W2SSe3 (P3m1)
functional: GFN1-xTB (tight binding)
mean atomic volume: 18 Å^3/atom

NbSb2 (C2/m), +1.6% biaxial strain in the (010) plane
functional: GGA-PBEsol
theoretical bandgap energy: 0.0 eV

L12 Pt3Zn
functional: GGA-PBE
C44: 97.80 GPa
Poisson's ratio (Hill): 0.348
longitudinal wave velocity of the polycrystalline aggregate: 4.185 km s⁻¹
shear sound speed (polycrystalline): 2.021 km s⁻¹
θD from elastic constants: 272.9 K

YSc4In2N7 (Cm, #8), uniaxial [010] strain of +3.6%
functional: MACE-MPA-0+D3(BJ) (machine-learned potential)
strain energy per atom: 15.31 meV atom⁻¹
stress along the uniaxial loading direction (positive for tension): 10.98 GPa

Bi2Te2S, sheet, +3.6% uniaxial strain along a shortest lattice vector
functional: r2SCAN meta-GGA
ionization energy: 5.8 eV

Nb2CN (Imma)
functional: PW91
remark: doubtful: it includes the strain energy of another functional's geometry
energy difference ΔE with respect to the P4/nmm ordered configuration: -15.80 meV atom⁻¹

Co8Si3Ge (Pm), -2% uniaxial strain along [010]
functional: GGA-PBEsol
mean atomic volume: 10 Å^3/atom

RhCu3 (Cmmm, #65), (001) plane strained biaxially by +0.75%
functional: GGA-PBE
DOS within ~0.2 eV of EF: 0.760 states/eV per atom
avg. Fermi velocity vF: 3.727 10⁵ m/s
strain energy per atom: 0.711 meV atom⁻¹

ordered Hf1.5Zr1.5CN (Pm, #6)
functional: DFT-LDA
mean atomic volume: 14 Å^3/atom

CePtSi2 (Cmcm)
functional: GGA-PBE
lattice parameter a: 4.272 angstrom
unit-cell edge length b: 16.73 angstrom
unit-cell edge length c: 4.245 angstrom
density ρ: 8.569 g/cm³
average nearest-neighbour interatomic distance: 2.602 angstrom
shortest Si–X distance (X in the first shell): 2.413 angstrom
lab value: a = 4.288, b = 16.718, c = 4.238 Å (diffraction, on the paper's own axes)

defect chalcopyrite zinc selenogallate, (001) plane strained biaxially by +2%
functional: DFT-LDA
hole conductivity effective mass (directional harmonic mean): 0.274 m₀
strain energy per atom: 3.651 meV atom⁻¹
average in-plane normal stress (+ tensile, − compressive): 1.230 GPa

La2PtSiO6 (R-3, #148)
functional: MACE-MPA-0 (machine-learned potential)
remark: without LO-TO splitting
maximum zone-center phonon frequency (no LO-TO splitting): 634 1/cm